DFT results

HSE06 hybrid DFT predicts that SrCaPd2Ga2 (P-3m1) has a volume of 23 Å³ per atom.

r2SCAN+D3(BJ) predicts that cubic HfLi$_{3}$NaS$_{4}$ (#215) has a volume of 24 Å³ per atom.

HSE12 gives triclinic Au$_{5}$Ge (#2) a volume of 18 Å³ per atom.

r2SCAN meta-GGA predicts that tetragonal HfCaN$_{2}$ (#129) has a volume of 16 Å³ per atom.

DFT (PBEsol) predicts that tetragonal ZnCa$_{4}$O$_{5}$ (#79) has a volume of 13 Å³ per atom.

PET-OMAD-S (machine-learned potential) predicts that tetragonal CdCa$_{4}$Ba (#123) (-3% equibiaxial strain in (001)) has a volume of 37 Å³ per atom.

DFT (PBEsol) gives rhombohedral Zn$_{3}$HgSe$_{2}$Te$_{2}$ (#160) (uniaxial [1-100] strain of -1%) a volume of 27 Å³ per atom.

PET-OMat-S (machine-learned potential) gives orthorhombic CdZn$_{2}$Fe$_{9}$ (#65) a volume of 12 Å³ per atom.

PBEsol0 predicts that RbNiSbF6 (P3) has a volume of 17 Å³ per atom.

r2SCAN+rVV10 gives tetragonal CuPdPtHf (#119) a volume of 15 Å³ per atom.

DFT-LDA predicts that Y5In (P4/mmm) has a volume of 28 Å³ per atom.

HSEsol gives cubic YLaAg$_{4}$ (#216) a volume of 22 Å³ per atom.

SOGGA11 predicts that rhombohedral Ni$_{3}$IrSc$_{2}$ (#166) has a volume of 15 Å³ per atom.

HSE06 hybrid DFT predicts that W2N (Pmmn) has a volume of 12 Å³ per atom.

MS-PBEl predicts that beta-NaFeO2-type magnesium silicon nitride (+1.5% equibiaxial strain in (100)) has a volume of 11 Å³ per atom.

DFT (PBEsol) gives tetragonal lithium orthophosphate (#121) a volume of 10 Å³ per atom. As measured, Li3PO4 (Pnma) has a volume of 9.83 Å³/atom (diffraction).

DFT-LDA predicts that Hg3SSe2 (P3m1) (-0.8% uniaxial strain along [11-20]) has a volume of 27 Å³ per atom.

optB88-vdW gives tetragonal Al$_{3}$MgBa (#119) (uniaxial [100] strain of +2%) a volume of 26 Å³ per atom.

r2SCAN meta-GGA predicts that K2N2Cl (C2/m) has a volume of 23 Å³ per atom.

HSE06 hybrid DFT gives trigonal Al$_{8}$Zr$_{3}$Lu (#156) a volume of 18 Å³ per atom.

HSE06 hybrid DFT predicts that cubic SnAgSb (#216) has a volume of 26 Å³ per atom.

r2SCAN+D3(BJ) gives rhombohedral VLa$_{2}$ZnO$_{6}$ (#148) a volume of 12 Å³ per atom.

r2SCAN+rVV10 predicts that 1T-hafnium(IV) sulfide (#164) (at a pressure of 4 GPa) has a volume of 20 Å³ per atom.

PET-OMAD-S (machine-learned potential) gives tetragonal BiBaCs (#129) a volume of 53 Å³ per atom.